Simulation summary

SnGe<sub>2</sub>SiO<sub>8</sub> (P2/m, no. 10)
functional: rigid-ion Morse (force field)
remark: without LO-TO splitting
highest zone-center phonon: 957 cm⁻¹

BaAl<sub>2</sub>ZrO<sub>6</sub> (R32, no. 155)
functional: SevenNet-l3i5 (machine-learned potential)
remark: without LO-TO splitting
highest zone-center phonon: 720 cm⁻¹

W<sub>2</sub>MoO<sub>9</sub> (Cmmm, no. 65)
functional: DFT-LDA
remark: without LO-TO splitting
highest zone-center phonon: 1002 cm⁻¹

RuCoNi<sub>2</sub>Si<sub>8</sub> (Cm, no. 8)
functional: PET-OMat-S (machine-learned potential)
remark: without LO-TO splitting
highest zone-center phonon: 372 cm⁻¹

orthorhombic iron diselenide, +2% biaxial strain in (010), no Poisson relaxation
functional: SevenNet-l3i5 (machine-learned potential)
remark: without LO-TO splitting
highest zone-center phonon: 293 cm⁻¹

PbSn<sub>4</sub>S<sub>5</sub> (I4/mmm, no. 139)
functional: PET-OMat-S (machine-learned potential)
remark: without LO-TO splitting
highest zone-center phonon: 216 cm⁻¹

GdNaInHg (P4/nmm, no. 129)
functional: PET-OMat-S (machine-learned potential)
remark: without LO-TO splitting
highest zone-center phonon: 171 cm⁻¹

Li3Cd (Fm-3m)
functional: DFT (PBEsol)
remark: without LO-TO splitting
highest zone-center phonon: 354 cm⁻¹

In<sub>4</sub>Al<sub>4</sub>As<sub>7</sub>Sb (Pm, no. 6)
functional: MACE-MPA-0 (machine-learned potential)
remark: without LO-TO splitting
highest zone-center phonon: 336 cm⁻¹

ZrPI, sheet, +2% biaxial strain in its plane
functional: DFT (PBEsol)
remark: without LO-TO splitting
highest zone-center phonon: 305 cm⁻¹

cubic tantalum carbide
functional: PW91
remark: without LO-TO splitting
highest zone-center phonon: 538 cm⁻¹

InSbSeTe<sub>2</sub>, two-dimensional structure
functional: DFT (PBE)
remark: without LO-TO splitting
highest zone-center phonon: 173 cm⁻¹

wurtzite aluminum antimonide (P6<sub>3</sub>mc, no. 186), +1.2% (11-20) biaxial strain
functional: DFT (PBE)
remark: without LO-TO splitting
highest zone-center phonon: 304 cm⁻¹
experiment: unstrained AlSb (F-43m): highest zone-centre phonon 319 cm⁻¹ (infrared reststrahlen reflectivity)

Cd<sub>2</sub>GeSiO<sub>6</sub> (R3, no. 146), +1.6% uniaxial deformation along [0001]
functional: DFT (PBEsol)
remark: without LO-TO splitting
highest zone-center phonon: 709 cm⁻¹

HfSSe (P3m1, no. 156), -0.5% (0001) biaxial strain
functional: MACE-MPA-0+D3(BJ) (machine-learned potential)
remark: without LO-TO splitting
highest zone-center phonon: 311 cm⁻¹

CdHgS2 (P3m1), +0.75% biaxial strain in the (0001) plane
functional: PET-OMAD-S (machine-learned potential)
remark: without LO-TO splitting
highest zone-center phonon: 286 cm⁻¹

TiMoN2F4 (Amm2)
functional: PET-MAD-S 1.6+D3(BJ) (machine-learned potential)
remark: without LO-TO splitting
highest zone-center phonon: 1101 cm⁻¹

Ga<sub>3</sub>Al (I4/mmm, no. 139)
functional: DFT (PBE)
remark: without LO-TO splitting
highest zone-center phonon: 193 cm⁻¹

MnCdC<sub>2</sub>O<sub>6</sub> (R-3, no. 148)
functional: DFT (PBEsol)
remark: without LO-TO splitting
highest zone-center phonon: 1390 cm⁻¹

NaYbTe<sub>2</sub> (R-3m, no. 166)
functional: DFT (PBEsol)
remark: without LO-TO splitting
highest zone-center phonon: 160 cm⁻¹

InTlTe (Pnma, no. 62)
functional: PET-MAD-S 1.6 (machine-learned potential)
remark: doubtful: it relaxed to a cell whose proportions differ from the given one's by over 8%; without LO-TO splitting
highest zone-center phonon: 109 cm⁻¹

NiMo (P2/m, no. 10)
functional: WC
remark: without LO-TO splitting
highest zone-center phonon: 271 cm⁻¹

KMgSb (P4/nmm, no. 129), -4.5% (110) biaxial strain
functional: DFT-LDA
remark: without LO-TO splitting
highest zone-center phonon: 282 cm⁻¹

yttrium tantalate (Cmmm, no. 65), at the lattice parameters of ScTaO<sub>4</sub>
functional: DFT (PBE)
remark: without LO-TO splitting
highest zone-center phonon: 898 cm⁻¹
experiment: unstrained YTaO4 (C2/c): highest zone-centre phonon 825 cm⁻¹ (powder, Raman at room temperature)